Calculated properties

CrHfN$_2$ (space group P4/mmm)
functional: DFT-PBE
remark: without LO-TO splitting
ω$_{max}$(Γ): 540 cm^-1

wurtzite indium nitride
functional: PET-OMAD-S (machine-learned potential)
remark: without LO-TO splitting
ω$_{max}$(Γ): 555 cm^-1
expt.: InN (F-43m): highest zone-centre phonon 457 cm⁻¹ (film, Raman scattering)

Bi$_2$CoAlO$_6$ (space group R3)
functional: MACE-MPA-0 (machine-learned potential)
remark: without LO-TO splitting
ω$_{max}$(Γ): 555 cm^-1

CdPbAs$_2$ (space group P$\bar{4}$m2), external pressure of 4 GPa
functional: DFT-PBE
remark: without LO-TO splitting
ω$_{max}$(Γ): 211 cm^-1

L12 Pd$_3$Fe
functional: DFT-PBE
remark: without LO-TO splitting
ω$_{max}$(Γ): 209 cm^-1

Al2B2N3Sb (space group Pmm2)
functional: rev-vdW-DF2
remark: without LO-TO splitting
ω$_{max}$(Γ): 1396 cm^-1

HfS2, sheet
functional: DFT (r2SCAN)
remark: without LO-TO splitting
ω$_{max}$(Γ): 329 cm^-1

K$_2$BiNbO$_6$ (space group Fm$\bar{3}$m), lattice fixed to that of K$_2$TaNbO$_6$
functional: DFT-PBE
remark: without LO-TO splitting
ω$_{max}$(Γ): 864 cm^-1

BaSe3 (space group P-421m), +1.5% biaxial strain in the (001) plane
functional: DFT (r2SCAN)
remark: without LO-TO splitting
ω$_{max}$(Γ): 250 cm^-1

SnSiO4 (space group F-43m)
functional: MACE-MPA-0 (machine-learned potential)
remark: without LO-TO splitting
ω$_{max}$(Γ): 1032 cm^-1

ordered Mg$_{0.25}$Zn$_{0.75}$O (space group P$\bar{4}$m2), +4.5% uniaxial deformation along [110], cell otherwise fixed
functional: MACE-MPA-0 (machine-learned potential)
remark: without LO-TO splitting
ω$_{max}$(Γ): 531 cm^-1

trigonal Te (space group P3121)
functional: DFT-PBE
remark: without LO-TO splitting
ω$_{max}$(Γ): 130 cm^-1
expt.: highest zone-centre phonon 141 cm⁻¹ (Raman at room temperature)

ZrNb$_3$O$_8$ (space group Cmmm)
functional: DFT (LDA)
remark: without LO-TO splitting
ω$_{max}$(Γ): 649 cm^-1

ordered Mg$_{0.75}$Zn$_{0.25}$O (space group C2/m), biaxial ε$_∥$ = +1%, (001) plane
functional: PET-OMat-S (machine-learned potential)
remark: without LO-TO splitting
ω$_{max}$(Γ): 531 cm^-1

ZnSiN$_2$ (zinc silicon nitride) (space group P3m1)
functional: PBE+D3(BJ)
remark: without LO-TO splitting
ω$_{max}$(Γ): 1009 cm^-1

ZnAl (space group R-3m)
functional: DFT-PBE
remark: without LO-TO splitting
ω$_{max}$(Γ): 268 cm^-1